Calculated properties

crystal & space group & system & functional & result & lab value \\
\hline
HgCu$_{2}$SbSe$_{2}$S$_{2}$ & Fmm2, No. 42 & 1 + 1 superlattice & PBEsol & E$_{f}$ -0.15 eV per atom & - \\
SnSeS & P3m1, No. 156 & 3 + 3 superlattice & HSE06+D3 & theoretical E$_{gap}$ 1.41 eV & SnSeS (alloy, P-3m1): band gap 1.59 eV (nanostructure, diffuse reflectance) \\
K$_{6}$OSe$_{2}$ & P$\bar{3}$m1, No. 164 & - & mBJ & median of the energy distribution of optical transitions 7.466 eV & - \\
Ba$_{2}$Ag$_{2}$In & Immm, No. 71 & - & MS-PBEl & theoretical E$_{gap}$ 0.00 eV & - \\
Hf$_{2}$Pd$_{2}$Ni$_{2}$ZnGa & P$\bar{4}$m2, No. 115 & 1 + 1 superlattice & OFR2 & D(E) averaged from about 0.4 eV below to about 0.4 eV above E$_{F}$ 0.594 states/eV per atom & - \\
silver indium ditelluride & Pmn2$_{1}$, No. 31 & - & r2SCAN & theoretical E$_{gap}$ 0.00 eV & AgInTe2 (I-42d): band gap 1.03 eV \\
SnPbO$_{2}$ & P4mm, No. 99 & 1 + 1 superlattice & HSE12s & theoretical E$_{gap}$ 0.99 eV & - \\
rhombohedral KNbO3 & R3m & - & PBEsol & theoretical E$_{gap}$ 2.18 eV & - \\
In$_{2}$Au$_{4}$BiSb & Amm2, No. 38 & 2 + 2 superlattice & HSE06 & theoretical E$_{gap}$ 0.00 eV & - \\
Y$_{2}$Co$_{4}$SiGe & Amm2, No. 38 & 1 + 1 superlattice & PBEsol & D(E) averaged from about 0.4 eV below to about 0.4 eV above E$_{F}$ 0.738 states/eV per atom; spin polarization ratio near the Fermi energy -8.99 %; max. atomic spin moment m$_{s}$ 0.296 Bohr magnetons & - \\
Mg$_{4}$RhNiAuAg & P3m1, No. 156 & 3 + 3 superlattice & PBEsol & D(E) averaged from about 0.4 eV below to about 0.4 eV above E$_{F}$ 0.409 states/eV per atom & - \\
ordered Hf$_{0.5}$Zr$_{0.5}$Ge & Pmc2$_{1}$, No. 26 & 2 + 2 superlattice & SevenNet-l3i5 (machine-learned potential) & E$_{f}$ -0.73 eV per atom & - \\
MgCoPtSi$_{2}$ & Amm2, No. 38 & 2 + 2 superlattice & M11-L & D(E) averaged from about 0.4 eV below to about 0.4 eV above E$_{F}$ 0.423 states/eV per atom & - \\
Ba2Pt2InSnGe4 & P4mm & 1 + 1 superlattice & HISS & D(E) averaged from about 0.4 eV below to about 0.4 eV above E$_{F}$ 0.271 states/eV per atom & - \\
ReWTe$_{4}$ & P$\bar{3}$m1, No. 164 & 2 + 2 superlattice & TASK & magnetic moment per atom 0.16 Bohr magnetons per atom & - \\
rock-salt lead monoselenide & - & - & PBEsol & atomic volume 28.4 Å³ per atom & volume 28.71 Å³/atom (diffraction) \\